First-principles data

With r²SCAN, we obtain for Sn2ZnSe3 (P-3m1) an atomic volume of 24.3 A^3/atom.
With GGA-PBE, we obtain for Si2GeO6 (C222) (-0.8% uniaxial strain along [100]) a strain energy per atom of 0.404 meV atom⁻¹ and an applied uniaxial stress (σ > 0 for tension) of -0.943 GPa.
With RPBE, we obtain for hexagonal Co6 Ge6 Mg1 (P6/mmm, no. 191) (+3% biaxial strain in the (0001) plane) an electronic DOS in a window of about ±0.4 eV centered on the Fermi energy of 0.561 states/eV per atom.
Calculations on monoclinic As1 Fe1 Os1 Sb3 (Pm, no. 6) (+3% uniaxial strain along [010], other dimensions held) with SevenNet-l3i5 (machine-learned potential) yield a strain energy per atom of 5.573 meV atom⁻¹ and an applied uniaxial stress (σ > 0 for tension) of 2.890 GPa.
With GGA-PBE, we obtain for tetragonal ordered Cd0.5Mg0.5Te (P4/mmm, no. 123) an electronic DOS in a window of about ±0.2 eV centered on the Fermi energy of 0.250 states/eV per atom and an average Fermi velocity of 3.868 10⁵ m/s.
With HSE06@PBE, we obtain for monoclinic B1 Ga2 In1 N4 (Pm, no. 6) a theoretical smallest valence-to-conduction band gap at the same k-point of 2.323 eV.
With GGA-PBE, we obtain for kyanite (Al2SiO5) (P-1) (+3% uniaxial strain along [001]) a theoretical VBM–CBM gap of 5.17 eV. In experiments on unstrained Al2SiO5 (kyanite, P-1), the band gap is 9.4 eV (300 K, normal-incidence specular reflectance).
Calculations on cubic BaTiO3 (Pm-3m) (at 4 GPa) with GGA-PBEsol yield a theoretical smallest valence-to-conduction band gap at the same k-point of 1.910 eV. As measured, BaTiO3 (Pm-3m) at ambient pressure has a band gap of 3.41 eV (thermal gap from high-temperature equilibrium conductivity (above 600 C), conductivity minimum vs PO2).
With GGA-PBEsol, we obtain for triclinic Fe2 O14 P4 Sr1 (P-1, no. 2) (+3% biaxial strain in the (001) plane) (remark: not the ground state) an atomic volume of 12.7 A^3/atom. As measured, unstrained Fe2 O14 P4 Sr1 (P-1) has a volume of 12.15 Å³/atom (298 K, diffraction).
With GFN1-xTB (tight binding), we obtain for hexagonal S2 W1 (P63/mmc, no. 194) (-0.5% biaxial strain in the (0001) plane) a strain energy per atom of 0.651 meV atom⁻¹ and an average of the two in-plane principal stresses (tension taken as positive) of -1.234 GPa.
Calculations on trigonal Mo2 Se3 Te5 W2 (P3m1, no. 156) (+3.38% shear strain between [1-100] and [0001]) with rev-vdW-DF2 (remark: doubtful) yield an electron band mass of 0.58 m0.
Calculations on tetragonal ordered Sc0.5Al0.5N (P4/mmm, no. 123) with SCAN yield a harmonic mean of the directional hole effective masses of 0.321 m0.
With HSE06@PBE, we obtain for a sheet of Bi3SbTe6 (+3.2% biaxial strain in its plane) a theoretical smallest valence-to-conduction band gap at the same k-point of 1.449 eV.
With SCAN, we obtain for NiAl3 (I4/mmm) an electronic DOS in a window of about ±0.2 eV centered on the Fermi energy of 0.485 states/eV per atom and an average Fermi velocity of 6.870 10⁵ m/s.
With PET-MAD-S 1.6 (machine-learned potential), we obtain for tetragonal N4 Sn2 Ti1 (I-42d, no. 122) a bulk modulus of 141 GPa.
With GGA-PBE, we obtain for TaNb2C3 (C2/m) (C2/m order) an atomic volume of 11.3 A^3/atom.
Calculations on delta-WC (-1.5% biaxial strain in the (0001) plane) with LDA yield a theoretical VBM–CBM gap of 0.00 eV. When unstrained WC (P-6m2) is measured, the band gap is 0 eV (a metal, no gap).
With PET-MAD-S 1.6 (machine-learned potential), we obtain for 21R-SiC an atomic volume of 10.4 A^3/atom. In experiments on SiC (P3m1), the volume is 10.34 Å³/atom (diffraction).
Calculations on BaCaZr2O6 (Pmm2) with GGA-PBE yield a lowest zone-center optical phonon frequency (negative if imaginary) of 82.80 cm⁻¹, a direction-averaged optical dielectric constant of 4.573 and a mean long-wavelength refractive index of 2.138.
Calculations on monoclinic Al1 Ga5 Sb6 (Pm, no. 6) with PET-OMat-S (machine-learned potential) yield a lowest zone-center optical phonon frequency (negative if imaginary) of 43.51 cm⁻¹.
With PET-OMat-S (machine-learned potential), we obtain for monoclinic Ge1 Pd2 Pt2 Si3 (Pm, no. 6) an atomic volume of 15.6 A^3/atom.
Calculations on orthorhombic N1 Te1 Zr2 (Pmm2, no. 25) (+3% biaxial strain in the (100) plane) with RPBE yield a theoretical VBM–CBM gap of 0.00 eV.
Calculations on B2 MgAg with r²SCAN yield an atomic volume of 17.9 A^3/atom. Experiment gives it a volume of 17.64 Å³/atom (diffraction).
Calculations on rhombohedral ordered AlP0.25As0.75 (R3m, no. 160) with PET-MAD-S 1.6 (machine-learned potential) yield an atomic volume of 22.3 A^3/atom.